DFT results

orthorhombic Mo2TaW3 (Amm2), +6.75% [100]/[001] shear strain
functional: DFT-r2SCAN
N(E) within ~0.2 eV of EF: 0.415 states/eV per atom
strain energy: 29.03 meV per atom
τ: 8.459 GPa

B1 germanium carbide
functional: DFT-PBE
bulk modulus: 152 GPa

monoclinic Al4AsP3 (Cm)
functional: PET-OMAD-S (machine-learned potential)
E_f: -0.53 eV atom⁻¹

wurtzite indium(III) phosphide (P63mc)
functional: RPBE+D3
atomic volume: 26.1 Å3/atom
lab value: InP (F-43m): volume = 25.27 Å³/atom (diffraction)

Ge4ScBi3Te10 (Pm), +0.75% biaxial strain in the (001) plane
functional: r2SCANh
remark: doubtful: the step to a band edge, which was taken from another method's bands, may not hold here
calculated E_gap: 1.07 eV

Cd2SeTe (P-4m2)
functional: SevenNet-0 (machine-learned potential)
atomic volume: 33.1 Å3/atom

NaZnAs (P4/nmm)
functional: SevenNet-0 (machine-learned potential)
atomic volume: 20.7 Å3/atom

orthorhombic CdSe4Zn3 (Pmm2), +3.6% (100) biaxial strain, out-of-plane dimension fixed
functional: DFT-PBE
electron effective mass m*: 0.06 m_e

InGa5N4As2 (Cm)
functional: DFT-PBEsol
E_f: -0.23 eV atom⁻¹

hexagonal In2SeTe (P-6m2)
functional: PBEsol+D3
remark: doubtful: it includes the strain energy of another functional's geometry
E_f: -0.37 eV atom⁻¹

monoclinic Ge5Si5Ta2W3 (Cm), -3.6% uniaxial strain parallel to [010]
functional: PET-OMAD-S (machine-learned potential)
strain energy: 22.56 meV per atom
σ (uniaxial, tension positive): -14.31 GPa

trigonal AlCHfTa (P-3m1)
functional: DFT-PBE
N(E) within ~0.2 eV of EF: 0.308 states/eV per atom

tetragonal Al2As2GaSb (I-4m2)
functional: HSE06@PBE
calculated lowest direct bandgap: 1.452 eV

6H-SiC (P63mc), started as P63mc (form 2)
functional: revTPSS
remark: doubtful: it includes the strain energy of another functional's geometry
E_f: -0.37 eV atom⁻¹
lab value: formation enthalpy = -65.2 kJ/mol, or -0.338 eV/atom (6H, 298 K)

GeP, sheet, +0.5% biaxial strain in its plane
functional: DFT (LDA)
electron effective mass m*: 0.25 m_e

cubic GdPt2 (Fd-3m)
functional: PET-OMat-S (machine-learned potential)
atomic volume: 19.2 Å3/atom
lab value: volume = 18.54 Å³/atom (diffraction)

hexagonal C2HfSi (P63mc), biaxial ε∥ = -0.8%, (0001) plane
functional: DFT-HSE06
calculated E_gap: 1.55 eV

rhombohedral C3HfNZr3 (R3m), biaxial ε∥ = +1.6%, (0001) plane
functional: AM05
N(E) within ~0.2 eV of EF: 0.158 states/eV per atom

tetragonal Al2CuNiRu (I4mm)
functional: MACE-MPA-0 (machine-learned potential)
E_f: -0.29 eV atom⁻¹

cubic Ca2O6PbZr (Fm-3m)
functional: GW (G₀W₀@PBE)
calculated E_gap: 4.00 eV

monoclinic PtS2SnTe2 (P2/m), biaxial ε∥ = -1.5%, (001) plane
functional: DFT-PBEsol
calculated E_gap: 0.00 eV

tetragonal ClFe2P (P4mm), -2% uniaxial strain parallel to [110]
functional: DFT (LDA)
total magnetic moment per atom: 1.05 μB/atom

Si3C2Ge (P3m1), at 6 GPa
functional: DFT-PBEsol
calculated density: 4.022 g/cm^3
distance from silicon to the closest atom in its first coordination shell: 1.847 Å
ΔV/V: -3.949 %

monoclinic Ge2Hf3O16Zr3 (C2)
functional: DFT-PBE
E_f: -2.99 eV atom⁻¹